At the DFT (r2SCAN) level, trisilver arsenide (Ag₃As) [No. 25] (-2% biaxial strain in the (001) plane) shows an atomic volume of 17.7 Å3/atom.
According to EAM (force field), Mg2PtPb [P63/mmc] (at 2 GPa) has an atomic volume of 22.3 Å3/atom.
At the SevenNet-l3i5 (machine-learned potential) level, HfO₄Sn [No. 88] (at 8 GPa) shows an atomic volume of 11.2 Å3/atom.
According to PET-OMat-S (machine-learned potential), InO₃V [No. 161] (-2.4% uniaxial strain along [0001]) has an atomic volume of 11.7 Å3/atom.
According to rigid-ion Morse (force field), geikielite (MgTiO3) [R-3] (+2% biaxial strain in the (0001) plane) has an atomic volume of 10.9 Å3/atom. In the lab, unstrained MgTiO3 (R-3) shows a volume of 10.26 Å³/atom (diffraction).
According to SevenNet-l3i5+D3(BJ) (machine-learned potential), Sc5Al3N8 [R-3m] (-1.5% uniaxial strain along [1-100]) has an atomic volume of 10.0 Å3/atom.
At the DFT (PBEsol) level, Ag₂As₂HgMgS₆ [No. 1] (+0.75% uniaxial strain along [100]) shows an atomic volume of 21.0 Å3/atom.
At the DFT (PBEsol) level, MoRe [No. 221] (at 16 GPa) shows an atomic volume of 14.3 Å3/atom.